Computed values

Formula & Space group & System & Method & Remark & Result & lab value \\
\hline
rutile WO₂ & P4₂/mnm, #136 & - & LDA & - & volume 10.8 Å³/atom & WO2 (P21/c): volume = 11.09 Å³/atom (diffraction) \\
monoclinic Ga1 In1 N4 Sc2 & P2₁/m, #11 & -2.4% isotropic strain within the (001) plane & PBEsol & - & calculated band gap 1.24 eV & - \\
trigonal Cd2 Se1 Te1 & P3m1, #156 & +2.4% isotropic strain within the (0001) plane & PBE+D3(BJ) & - & energy relative to the unstrained cell 7.823 meV/atom; mean in-plane stress, positive in tension 1.619 GPa & - \\
rhombohedral Hf2 Mg1 O6 Zn1 & R3, #146 & - & PBEsol & - & density 7.876 g/cm³; mean distance to the nearest neighbour 2.031 Å; lattice constant a 5.311 Å; lattice constant c 14.05 Å; mean distance from the Hf site to its 6 nearest neighbours 2.092 Å & - \\
cubic O3 Pb1 Ta1 & Pm3̄m, #221 & external pressure of 20 GPa & r2SCAN & - & volume 12.3 Å³/atom & - \\
Ir & - & - & r2SCAN & - & density of states within about 0.2 eV of the Fermi level 0.876 states/eV per atom; mean Fermi velocity 8.248 10⁵ m/s & - \\
Ti2CO & P-6m2 & - & MS2 & doubtful: it includes the strain energy of another functional's geometry & formation energy -1.58 eV/atom & - \\
tetragonal Ge1 O8 Si1 Zr2 & I4̄, #82 & - & PBEsol & - & electron effective mass 1.53 m_e & - \\
InHF2 & P4/mmm & +1.5% biaxial strain in the (001) plane & PBE & - & lowest optical phonon at the zone centre (negative if imaginary) 85.20 cm⁻¹; mean electronic relative permittivity 2.825 & - \\
orthorhombic Ba2 O6 Ti1 Zr1 & Amm2, #38 & -1.5% isotropic strain within the (001) plane & PBEsol & - & electron effective mass 0.63 m_e & - \\
tetragonal Al5 Co1 Rh4 & P4/m, #83 & - & PET-OMat-S (machine-learned potential) & without LO-TO splitting & highest zone-center phonon 378 cm-1 & - \\
monoclinic Ge1 Ru4 Si3 & P2₁, #4 & - & SevenNet-l3i5 (machine-learned potential) & - & lowest optical phonon at the zone centre (negative if imaginary) 74.06 cm⁻¹ & - \\
monoclinic S3 Se1 Sn2 & Cm, #8 & - & PBE+D3(BJ) & - & volume 23.4 Å³/atom & - \\
tetragonal C2 W1 Zr1 & P4/mmm, #123 & lattice fixed to that of ZrTaC₂ & PBEsol & - & elastic constant C13 97.37 GPa; elastic constant C33 575.8 GPa; elastic constant C44 166.5 GPa; Poisson's ratio (Hill average) 0.213; longitudinal speed of sound in a polycrystal 6.903 km/s; transverse speed of sound in a polycrystal 4.170 km/s & - \\
rhombohedral Al1 As1 In1 P1 & R3m, #160 & - & PBEsol+D3(BJ) & - & calculated smallest direct gap 0.887 eV & - \\
monoclinic Ag2 Cu1 Sn1 & Pm, #6 & - & MS2 & - & density of states within about 0.4 eV of the Fermi level 0.254 states/eV per atom & - \\
orthorhombic Ce2 S5 Sn1 & Pbam, #55 & +1% isotropic strain within the (100) plane & PBEsol & - & magnetic moment 0.17 μB/atom & - \\
tetragonal Ag1 Al1 Te2 & I4̄2d, #122 & - & PBEsol & - & shear modulus (Hill average) 17.82 GPa; Young's modulus (Hill average) 47.85 GPa; elastic constant C11 66.82 GPa; elastic constant C12 42.72 GPa; elastic constant C13 43.42 GPa & - \\
Pb2 S1 Se1 & - & two-dimensional structure, uniaxial strain of -2% in the sheet plane, transverse to the shortest primitive vector & LDA & - & calculated band gap 1.17 eV & - \\
monoclinic Lu1 O7 Sc1 Si2 & C2, #5 & - & PBE & - & calculated smallest direct gap 4.774 eV & - \\
orthorhombic O2 S1 Zn3 & Cmc2₁, #36 & - & PBEsol & - & formation energy -1.23 eV/atom & - \\
monoclinic Al1 La2 Lu1 O6 & C2/m, #12 & ε_[010] = -3.6%, uniaxial & PBEsol & - & energy relative to the unstrained cell 11.96 meV/atom; uniaxial stress, positive in tension -8.353 GPa & - \\
HfCoGa & P-62m & -4.5% biaxial strain in the (10-10) plane & optB88-vdW & - & volume 14.5 Å³/atom & - \\
monoclinic Hf5 N6 Ta1 & P2/m, #10 & - & r2SCAN & - & calculated band gap 0.00 eV & - \\
hexagonal Al1 C3 Mo4 & P6₃/mmc, #194 & - & rSCAN & doubtful: it includes the strain energy of another functional's geometry & formation energy -0.08 eV/atom & - \\
cubic Au1 Br6 In1 Rb2 & Fm3̄m, #225 & - & PET-OMAD-S (machine-learned potential) & without LO-TO splitting & highest zone-center phonon 169 cm-1 & - \\
rhombohedral Hf1 O6 Pb2 Zr1 & R3m, #160 & - & PBE & - & formation energy -2.55 eV/atom & - \\
orthorhombic As1 Cu3 S4 & Pmn2₁, #31 & +0.5% isotropic strain within the (001) plane & PBE & - & volume 19.0 Å³/atom & unstrained As1 Cu3 S4 (Pmn21): volume = 18.37 Å³/atom (diffraction) \\
Rb2CaH4 & I4/mmm & -3% biaxial strain in the (110) plane & mBJ & doubtful & electron effective mass 1.02 m_e & - \\
orthorhombic O4 Ta1 W1 & Cmmm, #65 & - & RPBE & doubtful: it includes the strain energy of another functional's geometry & formation energy -2.00 eV/atom & - \\
rhombohedral PrAlO₃ & - & - & r2SCAN+rVV10 & - & magnetic moment 0.40 μB/atom & - \\
orthorhombic Mo1 Se6 W1 & Pmma, #51 & - & PBE & - & density 4.140 g/cm³; mean distance to the nearest neighbour 2.355 Å; lattice constant a 9.468 Å; lattice constant b 9.473 Å; lattice constant c 6.740 Å; mean distance from the Se site to its first shell of neighbours 2.415 Å & - \\